First-principles data

At the HSE level, CdCu$_{2}$S$_{2}$SnTe$_{2}$ (Fmm2, No. 42) shows a computed E$_{g}$ of 0.56 eV.
At the HSE level, PZT 60/40 (Pb$_{5}$Zr$_{3}$Ti$_{2}$O$_{15}$) (Cm, No. 8) (remark: with spin-orbit coupling) shows a formation energy with respect to competing phases of 53 meV per atom.
According to r²SCAN, the (111) AuIrNb$_{6}$ surface (Pm$\bar{3}$, No. 200) has a work function φ of 3.82 eV.
At the HSE level, AgCdGaTe3 (C2221) shows a computed E$_{g}$ of 1.22 eV.
According to r²SCAN+rVV10, BiSb$_{3}$Te$_{6}$ (R$\bar{3}$m, No. 166) has a shear modulus G of 20 GPa and a Young's modulus (Y) of 49 GPa. Experimentally, BiSb3Te6 (alloy, R-3m) has a shear modulus of 20 GPa (ultrasonic pulse-echo) and a Young's modulus of 52 GPa (ultrasonic pulse-echo).
At the r²SCAN level, LiMg6ScO8 (P4/mmm) shows a ρ of 3.59 g cm⁻³, a formation energy with respect to competing phases of 23 meV per atom and a cohesive energy of 5.43 eV per atom.
According to r²SCAN, the neutral Ni vacancy (VNi) in C36 Laves phase MgNi$_{2}$ (nickel-rich environment) has an E$_{form}$ of 1.34 eV.
At the HSE level, phenacite-type zinc germanate shows a cell volume per atom of 13.4 A^3/atom. Experiment gives Zn2GeO4 (R-3) a volume of 13.41 Å³/atom (diffraction).
At the r²SCAN level, the (201) Si$_{6}$TcTi$_{2}$ surface (C222, No. 21) shows a surface energy σ of 1.79 J/m^2.
According to r²SCAN, HfIrZr$_{2}$ (I$\bar{4}$2m, No. 121) has a ρ of 11.15 g cm⁻³, a formation energy with respect to competing phases of 33 meV per atom, a cohesive energy of 6.79 eV per atom and a DOS at E$_{F}$ of 0.96 per eV per atom.
According to r²SCAN, the (112) surface of CaCu4Ga2 (I4/mmm) has a ΔE$_{ads}$ of undissociated N$_{2}$ at the r²SCAN level of -0.27 eV.
According to GGA-PBEsol, cadmium tetraphosphide (CdP$_{4}$) (P2$_{1}$/c, No. 14) has a bulk modulus K of 65 GPa.
According to r²SCANh, ε-iron monosilicide (P2$_{1}$3, No. 198) has a computed direct band gap of 0.38 eV, a ρ of 6.26 g cm⁻³ and a formation energy with respect to competing phases of 25 meV per atom. Experiment gives it a smallest direct gap of 0.07 eV (cubic FeSi (B20), single crystal, 7 K, spectroscopic ellipsometry) and a density of 6.1 g/cm³ (cubic, 298 K).
At the HSE level, C$_{3}$Hf$_{4}$MoN$_{2}$ (R$\bar{3}$m, No. 166) shows a computed E$_{g}$ of 0.00 eV.
According to r²SCAN+rVV10, AlBiCd$_{2}$O$_{6}$ (R3, No. 146) has a formation energy from the elements of -1.72 eV per atom.
According to r²SCAN, B$_{2}$CuO$_{6}$Sr$_{2}$ (P2$_{1}$/c, No. 14) has a ρ of 4.36 g cm⁻³, a formation energy with respect to competing phases of -4 meV per atom and a cohesive energy of 5.98 eV per atom.